Calculated properties

Formula & Space group & System & Theory & Remark & Result & expt. \\
\hline
CaTaO$_2$N & No. 26 & - & rVV10 & - & ΔH$_f$ -2.6 eV atom⁻¹ & - \\
Sm2Ti2O5S2 & I4/mmm & - & GGA-PBE & - & a-axis length 3.837 angstrom; c-axis length 23.222 angstrom & a = 3.819, c = 22.964 Å (diffraction) \\
diamond (C) & - & - & r2SCANh & - & stiffness matrix element C33 1137 GPa; stiffness matrix element C44 603 GPa; stiffness matrix element C66 603 GPa & C44 = 576 GPa (diamond, single crystal, 298 K, adiabatic) \\
KAg$_{11}$V$_4$O$_{16}$ & No. 61 & - & HSE & - & calculated VBM–CBM gap 2.4 eV & - \\
Ti4O7 & P-1 & - & r2SCAN+rVV10 & - & calculated VBM–CBM gap 0.0 eV & Ti4O7 (phase not stated): optical gap = 0.25 eV (low-temperature phase, absorption onset near 5 um, optical absorption onset) \\
ZrCl4 & P2/c & - & vdW-DF-cx & - & V/N 29 Å³ per atom & volume = 27.82 Å³/atom (diffraction) \\
alpha-MoSi$_2$ & - & - & r²SCAN & - & a-axis length 3.202 angstrom; c-axis length 7.819 angstrom & a = 3.206, c = 7.846 Å (C11b) \\
alpha-Al$_2$O$_3$ & - & - & r2SCAN0 & - & V/N 8 Å³ per atom & volume = 8.49 Å³/atom (diffraction) \\
Heusler Pd$_2$TiSn & No. 225 & - & HSEsol & - & ΔH$_f$ -0.8 eV atom⁻¹ & - \\
rhombohedral LaAlO$_3$ & - & - & r²SCAN & - & binding energy per atom relative to free atoms 6.82 eV atom⁻¹ & - \\
stibnite Sb$_2$S$_3$ & - & - & r²SCAN & - & c-axis length 11.403 angstrom & a = 11.311, b = 3.836, c = 11.229 Å (diffraction, on the paper's own axes) \\
SrGa$_2$O$_4$ & No. 14 & - & revPBE+D3 & - & V/N 15 Å³ per atom & volume = 14.42 Å³/atom (diffraction) \\
pseudowollastonite-type SrSiO$_3$ & - & - & revPBE & - & V/N 16 Å³ per atom & volume = 14.92 Å³/atom (293 K, diffraction) \\
Ti$_3$SiC$_2$ & No. 194 & - & r2SCAN0 & - & K$_0$ 212 GPa & bulk modulus = 206 GPa (MAX phase) \\
beta-Ag$_2$MoO$_4$ & - & - & PBEsol, harmonic, on the crystal relaxed again in that & - & highest Γ-point phonon frequency including LO-TO splitting 838 cm^-1 & - \\
Ba8Sn4S15 & Pca21 & - & B3LYP & - & calculated E$_g$ (direct) 3.34 eV & band gap = 2.31 eV (orthorhombic) \\
NbSe3 & P21/m & - & GGA-PBE & - & K$_0$ 17 GPa & - \\
LaOBr & No. 129 & using the r²SCAN-relaxed structure & r2SCANh & - & calculated E$_g$ (direct) 5.17 eV & band gap = 5.35 eV (powder, diffuse reflectance) \\
monoclinic Li$_2$CO$_3$ & - & - & r2SCAN0 & - & calculated VBM–CBM gap 8.5 eV & optical gap = 7.5 eV (roughly, between 7.1 and 7.6 eV by the onset's assumed shape, at 295 K, by reflection electron energy loss spectroscopy) \\
BrNaO₃ & #198 & - & GGA-PBEsol & - & ε$_∞$ 2.86 & - \\
cubic double perovskite Ba$_2$YbTaO$_6$ & - & - & B3LYP & - & Yb spin moment 0.98 Bohr magnetons & - \\
Ta5Ge3 & I4/mcm & - & r²SCAN & - & binding energy per atom relative to free atoms 6.80 eV atom⁻¹ & - \\
B6P & R-3m & on the r2SCAN structure & r2SCAN with independent particles and HSE06's gap, where absorption reaches 1 per μm & by direct transitions alone, 1.00 eV above the indirect gap & calculated E$_g$^opt 4.22 eV & band gap = 3.4 eV (rhombohedral, 298 K, indirect) \\
TbMnO$_3$ & No. 62 & - & r2SCAN0 & 4f levels left out & calculated E$_g$ (direct) 4.20 eV & smallest direct gap = 1.7 eV (single crystal, 295 K, ellipsometry) \\
monticellite (CaMgSiO$_4$) & - & - & HSE06+D3 & - & a-axis length 10.982 angstrom; cell parameter along the b axis 6.308 angstrom; c-axis length 4.778 angstrom & a = 11.11, b = 6.389, c = 4.828 Å (diffraction, on the paper's own axes) \\
Rb$_2$TeI$_6$ & No. 225 & - & PBE+D3 & - & a-axis length 11.572 angstrom & - \\
LaRu$_4$Sb$_{12}$ & No. 204 & - & r2SCAN, at 300 K with vibrations & - & V/N 24 Å³ per atom & - \\
Ni3Sn-type LaAl$_3$ & No. 194 & - & BEEF-vdW & - & a-axis length 6.699 angstrom; c-axis length 4.599 angstrom & a = 6.662, c = 4.609 Å (hexagonal, Mg3Cd type) \\
AgCd2GaS4 & Pmn21 & on the r2SCAN structure & LC-ωPBE & - & calculated VBM–CBM gap 7.1 eV & band gap = 2.28 eV (single crystal, 297 K, optical absorption edge) \\
NaSb & No. 14 & - & LDA & - & calculated VBM–CBM gap 0.4 eV & band gap = 0.82 eV \\
delta-NbN & - & - & HSEsol & - & a-axis length 4.356 angstrom & a = 4.388 Å (fcc) \\
rock-salt CaSe & No. 225 & - & PBEsol, Reuss's bound at 300 K, on the crystal relaxed again in that & - & K$_0$ 50 GPa & bulk modulus = 51 GPa \\